TiO2 (P42/nmc), on the lattice of HfO2 | GW (G0W0 from LDA) | computed bandgap 2.9 eV; vs measured: unstrained TiO2 (I41/amd): band gap 3.4 eV
HfSnS$_{4}$, freestanding sheet | WC | ionization potential 6.5 eV